First-principles data

When LiNbO3 (R-3) is measured, the highest zone-centre phonon is 738 cm⁻¹ (powder, Raman scattering). When ferroelectric LiNbO3 (R3c) is calculated with SevenNet-0+D3(BJ) (machine-learned potential) (remark: without LO-TO splitting), the highest phonon wavenumber at q = 0 (without LO–TO splitting) is 847 cm-1.
When BrCs3I2 (P4/mmm, No. 123) (biaxial ε∥ = +1.5%, (001) plane) is calculated with MACE-MPA-0 (machine-learned potential) (remark: without LO-TO splitting), the highest phonon wavenumber at q = 0 (without LO–TO splitting) is 115 cm-1.
We ran SevenNet-l3i5 (machine-learned potential) on ruthenium monosilicide (P-6m2, No. 187) (remark: without LO-TO splitting) and found that its highest phonon wavenumber at q = 0 (without LO–TO splitting) is 397 cm-1.
We ran PET-MAD-S 1.6+D3(BJ) (machine-learned potential) on PbSnP2 (R3m) (+3% biaxial strain in the (0001) plane) (remark: without LO-TO splitting) and found that its highest phonon wavenumber at q = 0 (without LO–TO splitting) is 365 cm-1.
We ran GFN1-xTB (tight binding) on GeSi5 (P3m1) (+1.5% biaxial strain in the (0001) plane) (remark: without LO-TO splitting) and found that its highest phonon wavenumber at q = 0 (without LO–TO splitting) is 422 cm-1.
When BaCaO6Ti2 (I-42m, No. 121) is calculated with MACE-MPA-0 (machine-learned potential) (remark: without LO-TO splitting), the highest phonon wavenumber at q = 0 (without LO–TO splitting) is 760 cm-1.
In the lab, AlAs (zinc blende, F-43m) shows a highest zone-centre phonon of 363 cm⁻¹ (Raman). We ran MACE-MPA-0 (machine-learned potential) on wurtzite aluminium arsenide (P63mc, No. 186) (remark: without LO-TO splitting) and found that its highest phonon wavenumber at q = 0 (without LO–TO splitting) is 327 cm-1.
We ran PET-OMAD-S (machine-learned potential) on ScAlBi2 (R-3m) (remark: without LO-TO splitting) and found that its highest phonon wavenumber at q = 0 (without LO–TO splitting) is 182 cm-1.